Formula; Symmetry; System; Functional; Remark; Result; experiment
tetragonal Hf₂TaWN₂; P4mm; -; PET-OMat-S (machine-learned potential); -; "elastic stiffness c44 65.07 GPa; polycrystalline Poisson's ratio ν (Hill average) 0.317; polycrystalline longitudinal sound velocity 4.559 km s⁻¹; transverse elastic wave velocity in the polycrystal 2.360 km s⁻¹; ΘD (elastic) 324.8 K"; -
trigonal Al₃NP₂; P3m1; -; PET-OMAD-S (machine-learned potential); -; "elastic stiffness c44 40.69 GPa; polycrystalline Poisson's ratio ν (Hill average) 0.307; theoretical Vickers hardness (Hv, empirical model) 6.629 GPa; polycrystalline longitudinal sound velocity 7.817 km s⁻¹; transverse elastic wave velocity in the polycrystal 4.124 km s⁻¹; ΘD (elastic) 535.7 K"; -
half-Heusler ZrCoAs; -; -; AM05; -; "elastic stiffness c44 84.50 GPa; polycrystalline Poisson's ratio ν (Hill average) 0.272; polycrystalline longitudinal sound velocity 6.093 km s⁻¹; transverse elastic wave velocity in the polycrystal 3.413 km s⁻¹; ΘD (elastic) 449.3 K"; -
rock-salt CaSe; Fm-3m; -; PBEsol; -; "elastic stiffness c44 27.06 GPa; polycrystalline Poisson's ratio ν (Hill average) 0.228; polycrystalline longitudinal sound velocity 5.019 km s⁻¹; transverse elastic wave velocity in the polycrystal 2.980 km s⁻¹; ΘD (elastic) 334.4 K"; -
tetragonal Al₂NbRu₃; P4/mmm; -; PET-OMAD-S (machine-learned potential); -; "elastic stiffness c44 102.5 GPa; polycrystalline Poisson's ratio ν (Hill average) 0.272; polycrystalline longitudinal sound velocity 6.424 km s⁻¹; transverse elastic wave velocity in the polycrystal 3.594 km s⁻¹; ΘD (elastic) 494.5 K"; -
trigonal TiWC; P3m1; -; MACE-MPA-0 (machine-learned potential); -; "elastic stiffness c44 85.80 GPa; polycrystalline Poisson's ratio ν (Hill average) 0.315; polycrystalline longitudinal sound velocity 6.136 km s⁻¹; transverse elastic wave velocity in the polycrystal 3.190 km s⁻¹; ΘD (elastic) 459.4 K"; -
trigonal InAl₂N₃; P3m1; -; PET-OMAD-S (machine-learned potential); -; "elastic stiffness c44 69.93 GPa; polycrystalline Poisson's ratio ν (Hill average) 0.289; theoretical Vickers hardness (Hv, empirical model) 12.55 GPa; polycrystalline longitudinal sound velocity 7.621 km s⁻¹; transverse elastic wave velocity in the polycrystal 4.149 km s⁻¹; ΘD (elastic) 600.5 K"; -
CsCl-type TiRu; -; external pressure of 9 GPa; PBEsol; -; "elastic stiffness c44 106.6 GPa; polycrystalline Poisson's ratio ν (Hill average) 0.294; polycrystalline longitudinal sound velocity 7.008 km s⁻¹; transverse elastic wave velocity in the polycrystal 3.787 km s⁻¹; ΘD (elastic) 527.0 K"; -
trigonal ZrWC; P3m1; -; PET-OMat-S (machine-learned potential); -; "elastic stiffness c44 71.78 GPa; polycrystalline Poisson's ratio ν (Hill average) 0.307; polycrystalline longitudinal sound velocity 5.415 km s⁻¹; transverse elastic wave velocity in the polycrystal 2.859 km s⁻¹; ΘD (elastic) 390.6 K"; -
wurtzite BeS; P63mc; -; PET-OMAD-S (machine-learned potential); -; "elastic stiffness c44 53.34 GPa; polycrystalline Poisson's ratio ν (Hill average) 0.219; polycrystalline longitudinal sound velocity 8.582 km s⁻¹; transverse elastic wave velocity in the polycrystal 5.148 km s⁻¹; ΘD (elastic) 700.2 K"; -
trigonal MgGeN₂; P3m1; -; SevenNet-l3i5 (machine-learned potential); -; "elastic stiffness c44 53.62 GPa; polycrystalline Poisson's ratio ν (Hill average) 0.296; polycrystalline longitudinal sound velocity 7.268 km s⁻¹; transverse elastic wave velocity in the polycrystal 3.915 km s⁻¹; ΘD (elastic) 563.7 K"; -
AlB2-type ZrB₂; -; external pressure of 10 GPa; PET-OMAD-S (machine-learned potential); -; "elastic stiffness c44 256.2 GPa; polycrystalline Poisson's ratio ν (Hill average) 0.160; polycrystalline longitudinal sound velocity 9.245 km s⁻¹; transverse elastic wave velocity in the polycrystal 5.881 km s⁻¹; ΘD (elastic) 904.1 K"; "ZrB2 (P6/mmm) at ambient pressure: Poisson's ratio 0.144 (298 K), Debye temperature 910 K; ZrB2 (hexagonal, P6/mmm) at ambient pressure: C44 248 GPa"
tetragonal InAl₂AsSb₂; I4̄m2; -; PET-OMAD-S+D3(BJ) (machine-learned potential); -; "elastic stiffness c44 30.50 GPa; polycrystalline Poisson's ratio ν (Hill average) 0.321; theoretical Vickers hardness (Hv, empirical model) 3.501 GPa; polycrystalline longitudinal sound velocity 4.241 km s⁻¹; transverse elastic wave velocity in the polycrystal 2.179 km s⁻¹; ΘD (elastic) 240.4 K"; -
tetragonal HgAlGaS₄; I4̄; -; PET-OMAD-S (machine-learned potential); -; "elastic stiffness c44 31.68 GPa; highest Γ-point phonon frequency of the simulation cell 438.5 cm⁻¹; energy of mixing ΔE_mix (reference states: HgGa₂S₄ and HgAl₂S₄, both in space group I4̄) -0.858 meV/atom; polycrystalline Poisson's ratio ν (Hill average) 0.255; polycrystalline longitudinal sound velocity 3.943 km s⁻¹; transverse elastic wave velocity in the polycrystal 2.262 km s⁻¹"; -
CuGaS2; R-3m; -; MACE-MPA-0 (machine-learned potential); -; "elastic stiffness c44 7.80 GPa; polycrystalline Poisson's ratio ν (Hill average) 0.371"; -
hexagonal RuIr; P6̄m2; -; PET-OMAD-S (machine-learned potential); -; "elastic stiffness c44 161.6 GPa; polycrystalline Poisson's ratio ν (Hill average) 0.267; polycrystalline longitudinal sound velocity 5.859 km s⁻¹; transverse elastic wave velocity in the polycrystal 3.304 km s⁻¹; ΘD (elastic) 457.8 K"; -
rock-salt ZnO; -; external pressure of 12 GPa; LDA; -; "elastic stiffness c44 89.09 GPa; polycrystalline Poisson's ratio ν (Hill average) 0.346; polycrystalline longitudinal sound velocity 7.099 km s⁻¹; transverse elastic wave velocity in the polycrystal 3.442 km s⁻¹; ΘD (elastic) 555.6 K"; "ZnO (P63mc) at ambient pressure: Poisson's ratio 0.345 (isotropic average of measured elastic constants), longitudinal speed of sound 6.4 km/s (300 K), Debye temperature 414 K (calorimetric, T→0 limit from published cryogenic heat capacities); ZnO (wurtzite, P63mc) at ambient pressure: transverse speed of sound 2945 m/s, or 2.945 km/s"
cubic LuAg; Pm3̄m; -; PBEsol; -; "elastic stiffness c44 45.97 GPa; free-carrier plasma energy averaged over all directions 5.340 eV; ρ × λ (directional average) 12.09 10⁻¹⁶ Ω m²; polycrystalline Poisson's ratio ν (Hill average) 0.311; polycrystalline longitudinal sound velocity 3.494 km s⁻¹; transverse elastic wave velocity in the polycrystal 1.830 km s⁻¹"; -
hexagonal TaB₂; -; -; PET-MAD-S 1.6 (machine-learned potential); -; "elastic stiffness c44 252.3 GPa; polycrystalline Poisson's ratio ν (Hill average) 0.184; polycrystalline longitudinal sound velocity 6.487 km s⁻¹; transverse elastic wave velocity in the polycrystal 4.036 km s⁻¹; ΘD (elastic) 633.8 K"; Debye temperature 545 K
3C-SiC; F4̄3m; -; PBEsol; -; "elastic stiffness c44 243.6 GPa; polycrystalline Poisson's ratio ν (Hill average) 0.171; theoretical Vickers hardness (Hv, empirical model) 28.26 GPa; polycrystalline longitudinal sound velocity 12.10 km s⁻¹; transverse elastic wave velocity in the polycrystal 7.623 km s⁻¹; ΘD (elastic) 1147 K"; "C44 256 GPa (β, single crystal, 298 K), Poisson's ratio 0.21 (β, ceramic), microindentation hardness 25.5 GPa (β), longitudinal speed of sound 11.2 km/s (cubic), Debye temperature 1200 K (3C, quoted as acoustic-phonon Debye temperature, approximate); SiC (phase not stated): transverse speed of sound 7.52 km/s (ceramic, 293 K, sintered)"
tetragonal TiAlCu₂; P4mm; -; MACE-MPA-0 (machine-learned potential); -; "elastic stiffness c44 96.68 GPa; polycrystalline Poisson's ratio ν (Hill average) 0.322; polycrystalline longitudinal sound velocity 5.704 km s⁻¹; transverse elastic wave velocity in the polycrystal 2.925 km s⁻¹; ΘD (elastic) 405.2 K"; -
RhCuAl; F-43m; -; r2SCAN; -; "elastic stiffness c44 4.05 GPa; free-carrier plasma energy averaged over all directions 5.510 eV; ρ × λ (directional average) 10.98 10⁻¹⁶ Ω m²; polycrystalline Poisson's ratio ν (Hill average) 0.483; polycrystalline longitudinal sound velocity 4.678 km s⁻¹; transverse elastic wave velocity in the polycrystal 0.856 km s⁻¹"; -
tetragonal TiWAl₆; P4/mmm; -; EAM (force field); doubtful: it relaxed to a cell whose proportions differ from the given one's by over 8%; "elastic stiffness c44 32.33 GPa; polycrystalline Poisson's ratio ν (Hill average) 0.362; polycrystalline longitudinal sound velocity 4.899 km s⁻¹; transverse elastic wave velocity in the polycrystal 2.280 km s⁻¹; ΘD (elastic) 298.2 K"; -
rhombohedral Y₂ScAlN₄; R3̄m; -; PET-OMAD-S (machine-learned potential); -; "elastic stiffness c44 112.9 GPa; polycrystalline Poisson's ratio ν (Hill average) 0.256; polycrystalline longitudinal sound velocity 7.851 km s⁻¹; transverse elastic wave velocity in the polycrystal 4.494 km s⁻¹; ΘD (elastic) 649.9 K"; -
rhombohedral NaTaAs₂; R3̄m; -; SevenNet-l3i5 (machine-learned potential); -; "elastic stiffness c44 19.58 GPa; polycrystalline Poisson's ratio ν (Hill average) 0.333; polycrystalline longitudinal sound velocity 3.075 km s⁻¹; transverse elastic wave velocity in the polycrystal 1.539 km s⁻¹; ΘD (elastic) 185.0 K"; -
cubic CaPd; Pm3̄m; using the CaCd cell parameters; PBEsol; -; "elastic stiffness c44 10.22 GPa; free-carrier plasma energy averaged over all directions 4.402 eV; ρ × λ (directional average) 18.49 10⁻¹⁶ Ω m²; polycrystalline Poisson's ratio ν (Hill average) 0.211; polycrystalline longitudinal sound velocity 2.685 km s⁻¹; transverse elastic wave velocity in the polycrystal 1.626 km s⁻¹"; -
zinc-blende ZnS; F4̄3m; -; PBEsol; -; "elastic stiffness c44 48.11 GPa; polycrystalline Poisson's ratio ν (Hill average) 0.307; polycrystalline longitudinal sound velocity 5.442 km s⁻¹; transverse elastic wave velocity in the polycrystal 2.869 km s⁻¹; ΘD (elastic) 356.3 K"; C44 46.13 GPa (sphalerite, 298 K), Poisson's ratio 0.31 (cubic, polycrystal, 293 K), longitudinal speed of sound 5.31 km/s (sphalerite, mean value for mineral), transverse speed of sound 2.776 km/s (295 K, Voigt-Reuss-Hill average of measured elastic constants), Debye temperature 340 K (β (cubic), single crystal)
tetragonal Nb₃CN₂; I4/mmm; -; PET-OMat-S (machine-learned potential); -; "elastic stiffness c44 100.1 GPa; polycrystalline Poisson's ratio ν (Hill average) 0.282; polycrystalline longitudinal sound velocity 7.673 km s⁻¹; transverse elastic wave velocity in the polycrystal 4.230 km s⁻¹; ΘD (elastic) 626.1 K"; -
tetragonal ZrTaAl₂; P4/mmm; -; PET-OMAD-S (machine-learned potential); -; "elastic stiffness c44 116.5 GPa; polycrystalline Poisson's ratio ν (Hill average) 0.293; polycrystalline longitudinal sound velocity 5.222 km s⁻¹; transverse elastic wave velocity in the polycrystal 2.826 km s⁻¹; ΘD (elastic) 362.2 K"; -
cubic LiPdGa₂; Fm3̄m; -; LDA; -; "elastic stiffness c44 73.95 GPa; polycrystalline Poisson's ratio ν (Hill average) 0.361"; -
CsCl-type ScRu; -; -; LDA; -; "elastic stiffness c44 49.94 GPa; polycrystalline Poisson's ratio ν (Hill average) 0.340; polycrystalline longitudinal sound velocity 5.690 km s⁻¹; transverse elastic wave velocity in the polycrystal 2.801 km s⁻¹; ΘD (elastic) 375.8 K"; -
RuWMo2; Fm-3m; -; r2SCAN; -; "elastic stiffness c44 117.4 GPa; free-carrier plasma energy averaged over all directions 7.495 eV; ρ × λ (directional average) 5.023 10⁻¹⁶ Ω m²; polycrystalline Poisson's ratio ν (Hill average) 0.340; polycrystalline longitudinal sound velocity 5.755 km s⁻¹; transverse elastic wave velocity in the polycrystal 2.831 km s⁻¹"; -